Computed values

* monoclinic CdZn3S3Se [Pm], biaxial ε∥ = +1.5%, (001) plane: PBEsol length of lattice vector a 6.533 Å, unit-cell edge length b 3.962 Å, cell parameter along the c axis 6.699 Å, mass per unit volume 4.633 g/cm^3, mean nearest-neighbour distance 2.367 Å, min. Zn–1NN distance 2.308 Å
* rhombohedral BaPbF2I2 [R-3m]: PBE volume per atom 34.0 Å³/atom
* rhombohedral HgSnS2 [R3m]: r²SCAN electron effective mass m* 0.59 mₑ
* tetragonal Ca3BN3 [P4/mmm], +2.25% strain along the [100] axis, no transverse cell relaxation: HSE06@PBE calculated minimum direct band gap 1.540 eV
* tetragonal Ba2BiTaO6 [P4/mmm]: revPBE (remark: doubtful: it includes the strain energy of another functional's geometry) formation enthalpy -2.19 eV/atom
* tetragonal NbWO5 [I4mm]: r²SCAN near-Fermi-level density of states (DOS, window half-width ≈ 0.2 eV) 0.276 states/eV per atom
* rock-salt CaS [Fm-3m]: PBEsol volume per atom 22.5 Å³/atom; vs expt.: volume = 23.03 Å³/atom (diffraction)
* orthorhombic PdAuGe2 [Pmn21]: PBE mass per unit volume 10.29 g/cm^3, mean nearest-neighbour distance 2.586 Å, length of lattice vector a 3.886 Å, unit-cell edge length b 5.794 Å, cell parameter along the c axis 6.432 Å, Pd-site bond length averaged over the 10 nearest neighbours 2.832 Å
* SnSi4Ge5 [I-4m2], +2% uniaxial strain along [001], other dimensions held: r²SCAN calculated minimum direct band gap 0.513 eV
* Hf2GeSiO8 [I-4]: MACE-MPA-0 (machine-learned potential) K0 223 GPa
* trigonal ordered TiS0.25Se1.75 [P3m1]: LDA near-Fermi-level density of states (DOS, window half-width ≈ 0.4 eV) 0.567 states/eV per atom
* InS [I4/mcm]: r²SCAN mass per unit volume 4.758 g/cm^3, mean nearest-neighbour distance 2.697 Å, length of lattice vector a 7.877 Å, cell parameter along the c axis 6.609 Å, S-site bond length averaged over the 2 nearest neighbours 2.494 Å; vs expt.: InS (Pnnm): density = 5.18 g/cm³